Calculated properties

## PdAlO2 (R-3m, no. 166)
rVV10 results
calculated band gap: 0.0 eV

## MgHgTe2 (P-4m2, no. 115)
WC results
calculated band gap: 0.6 eV

## ZrTaNiSi3 (Amm2, no. 38)
HSE06 results
calculated band gap: 0.0 eV

## NbCo5 (P-62m), on the lattice of MnCo5
mBEEF results
calculated band gap: 0.0 eV

## zinc aluminum selenide (P-42m, no. 111)
HSE06 results
calculated band gap: 3.1 eV
experiment: ZnAl2Se4 (I-4): band gap = 3.52 eV (13 K, optical energy gap)

## MgRh2Al (P4/mmm, no. 123)
HSE06 results
calculated band gap: 0.0 eV

## SrCaSb2O4Cl2 (Amm2, no. 38)
GW (G₀W₀@r²SCAN) results
calculated band gap: 4.9 eV

## LaEuPo2 (P4/mmm), +0.75% shear strain between [001] and [100]
HSE06 results
calculated band gap: 0.0 eV

## tellurium dioxide (Fdd2, no. 43), at 10 GPa
HSE06 results
calculated band gap: 4.4 eV
experiment: TeO2 (P41212) at ambient pressure: optical gap = 3.5 eV

## LiBeAs (P4/nmm, no. 129), +3% biaxial strain in the (100) plane
HSE06@PBE results
calculated band gap: 1.5 eV

## Y2W2S9 (P-1, no. 2)
TASK results
calculated band gap: 0.9 eV

## BaAgAu2Zn (I-4m2, no. 119)
LDA results
calculated band gap: 0.0 eV

## Au2S (Pn-3m)
GW (G₀W₀@PBEsol) results
calculated band gap: 2.8 eV

## Mg2Cd2HgSeTe4 (Cm, no. 8), -1% biaxial strain in the (010) plane
mBJ results
calculated band gap: 1.7 eV

## VW (Fd-3m, no. 227), 2 + 2 superlattice
r2SCAN results
calculated band gap: 0.0 eV

## Sn4S3Se3Te2 (P3m1, no. 156)
HISS results
calculated band gap: 0.0 eV

## Ru2GeO (R3m)
WC results
calculated band gap: 0.0 eV

## L1₂-ordered Pt3Ag
optB88-vdW results
calculated band gap: 0.0 eV

## Fr2K2OBrCl (I4mm, no. 107)
DD-r²SCANH results
calculated band gap: 3.9 eV

## Pb2Sb2O4BrCl (Amm2, no. 38)
PBEsol results
calculated band gap: 1.8 eV

## CsSrCO3F (P-6m2, no. 187)
HSE06 results
calculated band gap: 6.0 eV

## Cu2HfP2 (P-3m1, no. 164), at 8 GPa
PBEsol results
calculated band gap: 0.0 eV

## lanthanum yttrium oxide (P3m1, no. 156), 1 + 1 superlattice
HSE06 results
calculated band gap: 5.5 eV

## Mo6As5P (P-62m)
WC results
calculated band gap: 0.0 eV

## WO3 (Pbcn), +1% uniaxial strain along [100]
HSE06 results
calculated band gap: 2.8 eV
experiment: unstrained WO3 (phase not stated): band gap = 2.8 eV (orthorhombic)

## K6OPo2 (P-3m1, no. 164)
LDA results
calculated band gap: 1.0 eV

## SrNi2Si2 (I4/mmm, no. 139), -3.6% biaxial strain in the (001) plane, other dimensions held
r2SCAN results
calculated band gap: 0.0 eV

## CuAgCdSnSTe3 (P1)
r²SCAN+SOC results
remark: doubtful: the gap is so narrow that the bands may be crossed or inverted
calculated band gap: 0.1 eV

## CsRb2ReO4 (I-4)
HISS results
calculated band gap: 4.0 eV

## Ca2Sb (P4/nmm, no. 129), on the lattice of Y2Sb
r²SCAN+SOC results
calculated band gap: 0.0 eV

## CsCl-type iron monosilicide, +3% biaxial strain in the (001) plane, other dimensions held
HISS results
calculated band gap: 0.0 eV
experiment: unstrained FeSi (phase not stated): band gap = 0.05 eV (100 to 170 K, transport gap from intrinsic conductivity, intrinsic conductivity Arrhenius fit)

## Cu2Al3 (P-3m1)
optPBE-vdW results
calculated band gap: 0.0 eV